Q: What does HISS give for WB (C2/c)?
A: The DOS within ~0.4 eV of E<sub>F</sub> is 0.283 states/eV per atom.

Q: What does HSE06 hybrid DFT give for a MoIr<sub>2</sub>(100) slab (Pnma) (slab thickness = 4.8 Å)?
A: The DOS within ~0.2 eV of E<sub>F</sub> is 0.678 states/eV per atom.

Task: estimate the r2SCAN meta-GGA result for Cd<sub>3</sub>S<sub>2</sub>Te (Cm).
Answer: calculated width of the largest electronic gap close to E<sub>F</sub> 1.063 eV and calculated electronic gap between occupied and empty levels 1.063 eV

Task: estimate the SevenNet-l3i5 (machine-learned potential) result for Fe<sub>3</sub>Si<sub>4</sub> (C2/m) (remark: without LO-TO splitting).
Answer: highest phonon wavenumber at q = 0 (without LO–TO splitting) 465 cm^-1

Task: estimate the DD-RSH-CAM result for MgZnGa<sub>2</sub>Al<sub>2</sub>O<sub>8</sub> (Imm2).
Answer: calculated band gap 7.11 eV

Task: estimate the GGA-PBEsol result for Ti<sub>4</sub>Sn<sub>2</sub>CP (P-3m1).
Answer: DOS within ~0.4 eV of E<sub>F</sub> 0.590 states/eV per atom

Task: estimate the r2SCAN meta-GGA result for a chromium-for-vanadium substitution in V<sub>2</sub>W (Fd-3m) (1 out of 16).
Answer: substitution energy E<sub>sub</sub> 0.42 eV

Task: estimate the MACE-MPA-0 (machine-learned potential) result for Ga substituting for Al in AgAlSSe (I212121) (1 in 8).
Answer: substitution energy E<sub>sub</sub> 0.78 eV

Q: What does OFR2 give for a niobium-for-molybdenum substitution (14-fold site) in Mo<sub>3</sub>Cr (P4/mmm) (1 out of 24)?
A: The DOS within ~0.4 eV of E<sub>F</sub> is 0.681 states/eV per atom.

Task: estimate the GGA-PBEsol result for a CuZrF<sub>6</sub>(001) slab (C2/m) (slab thickness = 12.4 Å).
Answer: surface energy γ 0.16 J/m^2

Q: What does r2SCAN meta-GGA give for a Ca<sub>3</sub>InN<sub>3</sub>(0001) slab (P6<sub>3</sub>/m) (slab thickness = 7.5 Å)?
A: The surface energy γ is 0.62 J/m^2.

Task: estimate the r2SCAN meta-GGA result for an arsenic-for-antimony substitution in Ni<sub>9</sub>Zn<sub>2</sub>Sb (P4/mmm) (1 out of 4).
Answer: lattice parameter a 3.591 Å, unit-cell parameter c 10.63 Å, ⟨d⟩ from the doped site to its 12 NNs 2.529 Å and relative variation of the volume per atom -0.970 %

Task: estimate the HSE06 hybrid DFT result for Rb<sub>4</sub>IBr<sub>3</sub>F<sub>4</sub> (Amm2).
Answer: formation energy from the elements -1.88 eV atom⁻¹

Q: What does GGA-PBEsol give for Cd substituting for Pt in PtCu3 (Pm-3m) (1 in 8) (remark: doubtful)?
A: The DOS within ~0.4 eV of E<sub>F</sub> is 0.360 states/eV per atom.

Task: estimate the r2SCAN+D3(BJ) result for a Mg<sub>8</sub>Ag<sub>2</sub>In(010) slab (Imm2) (slab thickness = 7.1 Å).
Answer: E<sub>vac</sub> − E<sub>F</sub> 3.65 eV

Task: estimate the WC result for a WCo<sub>2</sub>Al(110) slab (P4/mmm) (slab thickness = 7.6 Å) (remark: doubtful: it includes the strain energy of another functional's geometry).
Answer: surface energy γ 3.03 J/m^2

Task: estimate the r2SCAN meta-GGA result for Pd<sub>5</sub>AuIn<sub>3</sub> (P6<sub>3</sub>/mcm).
Answer: lattice parameter a 7.914 Å and unit-cell parameter c 5.642 Å

Task: estimate the HISS result for the (111) surface of In3Sn (Pm-3m) (8.1 Å film) (remark: doubtful).
Answer: E<sub>vac</sub> − E<sub>F</sub> 4.04 eV

Q: What does r2SCAN meta-GGA give for CrRhAs (P-62m) (remark: not the ground state)?
A: The DOS within ~0.2 eV of E<sub>F</sub> is 0.459 states/eV per atom, the spin polarisation of the electronic states near the Fermi level is 44.66 % and the max. atomic spin moment m<sub>s</sub> is 3.630 μ_B.
Measurements on it find an ordered moment of 2.21 μB (for Cr, 3.5 K, neutron powder diffraction).

Task: estimate the BEEF-vdW result for a neutral B vacancy (10-fold site) in Mn5B3 (Fmmm) (32-atom cell).
Answer: DOS within ~0.4 eV of E<sub>F</sub> 0.864 states/eV per atom, spin polarisation of the electronic states near the Fermi level 40.92 %, net magnetic moment of the simulation cell (spin only) 28.41 μ_B and max. atomic spin moment m<sub>s</sub> 1.681 μ_B

Q: What does HSE06 hybrid DFT give for a silicon-for-phosphorus substitution in CaAuP (P6<sub>3</sub>/mmc) (1 out of 8)?
A: The calculated electronic gap between occupied and empty levels is 0.000 eV.

Q: What does HSE06 hybrid DFT give for a Sc<sub>6</sub>Rh<sub>5</sub>Ge(001) slab (Immm) (slab thickness = 6.8 Å)?
A: The E<sub>vac</sub> − E<sub>F</sub> is 3.91 eV.

Task: estimate the rVV10 result for As substituting for Se (site 4 of 4) in In3Ga5Te4Se4 (Pm) (1 in 8).
Answer: calculated electronic gap between occupied and empty levels 0.000 eV

Q: What does TM give for a molybdenum-for-cadmium substitution in CdCN<sub>2</sub> (R-3m) (1 out of 8)?
A: The net magnetic moment of the simulation cell (spin only) is 2.095 μ_B and the max. atomic spin moment m<sub>s</sub> is 2.043 μ_B.

Task: estimate the HSE06 hybrid DFT result for an Ir<sub>8</sub>Rh<sub>2</sub>Co(100) slab (C2/m) (slab thickness = 13.2 Å).
Answer: DOS within ~0.2 eV of E<sub>F</sub> 0.734 states/eV per atom, spin polarisation of the electronic states near the Fermi level -17.90 % and max. atomic spin moment m<sub>s</sub> 2.345 μ_B

Task: estimate the MS1 result for YbZn<sub>2</sub>As<sub>2</sub> (P-3m1) (remark: doubtful).
Answer: DOS within ~0.4 eV of E<sub>F</sub> 0.013 states/eV per atom

Task: estimate the AM05 result for Sn substituting for Sb (site 1 of 2) in Ca8BiSb5 (I-4) (1 in 10).
Answer: DOS within ~0.4 eV of E<sub>F</sub> 0.536 states/eV per atom

Q: What does r2SCAN meta-GGA give for VCr<sub>2</sub> (I4/mmm)?
A: The V/N is 11.9 Å^3/atom.

Task: estimate the r2SCAN meta-GGA result for Sc<sub>3</sub>Zr (P6<sub>3</sub>/mmc).
Answer: lattice parameter a 6.606 Å, unit-cell parameter c 5.144 Å, D<sub>calc</sub> 3.862 g/cc, mean NN distance 3.185 Å and minimum interatomic distance 3.185 Å

Q: What does GGA-PBEsol give for Hf<sub>3</sub>IrAl<sub>3</sub>Si<sub>2</sub> (P-62m)?
A: The elastic stiffness constant C<sub>33</sub> is 255.0 GPa, the elastic stiffness constant C<sub>44</sub> is 97.54 GPa, the ν<sub>H</sub> is 0.311, the longitudinal sound speed in the polycrystalline material is 4.988 km/s, the transverse elastic wave velocity in the polycrystal is 2.614 km/s and the Debye temperature derived from elastic moduli is 343.4 K.

Task: estimate the DFT-LDA result for the (110) surface of MgNbZn2 (P4/mmm) (8.3 Å film) (remark: doubtful).
Answer: DOS within ~0.2 eV of E<sub>F</sub> 0.528 states/eV per atom

Q: What does GGA-PBEsol give for a silver-for-indium substitution (site 2 of 2) in InVO<sub>4</sub>-I (1 out of 4)?
A: The substitution energy E<sub>sub</sub> is 5.18 eV.